DFT results

1. Co4Ag3 (R-3m): SevenNet-l3i5 (machine-learned potential) mean atomic volume 14 Å3/atom
2. C₁₀H₇N₃ (P-1): r2SCAN+D3(BJ) mean atomic volume 10 Å3/atom [experiment: volume 10.56 Å³/atom (293 K, diffraction)]
3. Sr₂CaRuO₆ (I4/m), under biaxial strain of -2.4% in the (001) plane: GGA-PBEsol mean atomic volume 13 Å3/atom
4. GaB₂N₂Sb (Fmm2): r2SCAN+rVV10 mean atomic volume 14 Å3/atom
5. AgGaTe₂ (P-4m2): r²SCAN mean atomic volume 31 Å3/atom [experiment: AgGaTe2 (I-42d): volume 29.51 Å³/atom (diffraction)]
6. C6H14N2 (P21/c), +0.75% biaxial strain in the (001) plane: rVV10 mean atomic volume 8 Å3/atom [experiment: unstrained C6H14N2 (P21/c): volume 8.56 Å³/atom (170 K, diffraction)]
7. Pd₂CuGe (Fm-3m): SevenNet-l3i5 (machine-learned potential) mean atomic volume 14 Å3/atom
8. ZrWCr₄ (Pmma): PET-OMat-S (machine-learned potential) mean atomic volume 14 Å3/atom